Calculated properties

When MoSe1.5Te0.5 (alloy, P63/mmc) is measured, the optical gap is 1.42 eV (1 layer, photoluminescence peak). We ran HSE06@PBE on a two-dimensional (2D) nanosheet of ordered MoSe1.5Te0.5 (Cm, #8) (1-layer) and found that its calculated band gap is 1.91 eV.
We ran PBE on Zn substituting for Al (site 5 of 5) in In2Al5P7 (Cm) (1 in 15) and found that its lattice constant a is 6.872 Å, its lattice constant b is 3.966 Å, its lattice constant c is 23.01 Å, its mean distance from the doped site to its 4 nearest neighbours is 2.418 Å and its change in volume per atom is -0.177 %.
We ran PBEsol on a S atom occupying a N lattice site (S_N) (3-fold site) in GaB2N3 (Imm2, #44) (site fraction 1/15) and found that its substitution energy is 4.42 eV.
We ran LDA (VWN) on a (001) slab of MnS (Fm-3m, #225) (14.9 Å thick film) (remark: not the ground state) and found that its density of states within about 0.2 eV of the Fermi level is 0.654 states/eV per atom, its spin polarisation near the Fermi level is -28.31 % and its largest spin moment on one atom is 3.877 μB.
When a (110) slab of Heusler Co2MnGe (4.0 Å thick film) is calculated with PBEsol, the net moment is 1.14 μB per atom.
We ran optB88-vdW on a (110) slab of SrF2 (≈8 Å thick, Sr → Ba substitution at the outermost Sr sites) and found that its ionization potential is 6.10 eV.
We ran rev-vdW-DF2 on a two-dimensional (2D) nanosheet of MoSeTe (P63mc, #186) (1-layer) and found that its cleavage energy is 0.38 J/m².
When a neutral Sr vacancy in Sr2TiNbO6 (Fm-3m) (30-atom cell) is calculated with PBEsol, the mean outward shift of the defect site's first shell of neighbours is 0.057 Å and the largest shift of a host atom is 0.113 Å.
When a (100) slab of D023 Al3Zr (10.0 Å thick film) is calculated with r²SCAN, the density of states within about 0.2 eV of the Fermi level is 0.375 states/eV per atom.
We ran PBE on the (11-20) surface of NiSnAs2 (R3m) (6.0 Å film) and found that its ionization potential is 4.52 eV.
As measured, BiSrS2F (P4/nmm) has a band gap of 1.07 eV (tetragonal layered, powder, optical absorption). When BiSrS2F (P4/nmm, #129) is calculated with HSE06@PBE, the calculated band gap is 1.13 eV.
When a (110) slab of TaTiSi4 (F222, #22) (4.1 Å thick film) is calculated with LDA (remark: doubtful), the density of states within about 0.2 eV of the Fermi level is 0.705 states/eV per atom.
We ran HSE06@PBE on a (110) slab of Cs3BrI2 (P4/mmm, #123) (12.5 Å thick film) and found that its electron affinity is 1.15 eV.
We ran LDA on CuSr2O2I2 (I4/mmm, #139) and found that its density of states within about 0.2 eV of the Fermi level is 0.173 states/eV per atom.
When a (11-20) slab of ordered CdS0.5Se0.5 (R-3m, #166) (3.9 Å thick film) is calculated with r²SCAN, the surface energy is 0.46 J/m².
We ran r²SCAN+rVV10 on a (001) slab of NbHf2N3 (Cmcm, #63) (8.9 Å thick film) and found that its calculated band gap is 0.00 eV.
Measurements on NbSi2 (P6222) find a work function of 4.19 eV (298 K). We ran PBEsol on a (0001) slab of hexagonal NbSi2 (17.5 Å thick film) and found that its work function is 4.08 eV.
When a two-dimensional (2D) nanosheet of CdI2-type HfS2 (1-layer) is calculated with r²SCAN, the electron affinity is 5.11 eV.
We ran PBEsol0 on ordered Hf0.25Zr0.75O2 (P-4m2, #115) and found that its calculated widest gap near the Fermi level is 6.452 eV and its calculated gap between filled and empty levels is 6.452 eV.
Measurements on GeO2 (P42/mnm) find a = 4.39, c = 2.86 Å (rutile). When rutile GeO2 (P42/mnm) is calculated with PBEsol, the lattice constant a is 4.435 Å and the lattice constant c is 2.893 Å.
When a (110) slab of AlFe (Pm-3m, #221) (16.3 Å thick film) is calculated with PET-OMat-S (machine-learned potential), the surface energy is 1.85 J/m².
Experimentally, bulk PbS0.5Se0.5 (alloy, Fm-3m) has a band gap of 0.33 eV (300 K). We ran PBE on a (11-20) slab of ordered PbS0.5Se0.5 (R-3m, #166) (4.3 Å thick film) and found that its calculated smallest direct gap is 1.856 eV.
We ran revPBE on a (11-20) slab of B2NP (R3m, #160) (8.7 Å thick film) (remark: doubtful: it includes the strain energy of another functional's geometry) and found that its surface energy is 0.31 J/m².
We ran PBEsol on ordered Ta0.5Nb0.5C (P3m1, #156) and found that its density of states within about 0.4 eV of the Fermi level is 0.321 states/eV per atom.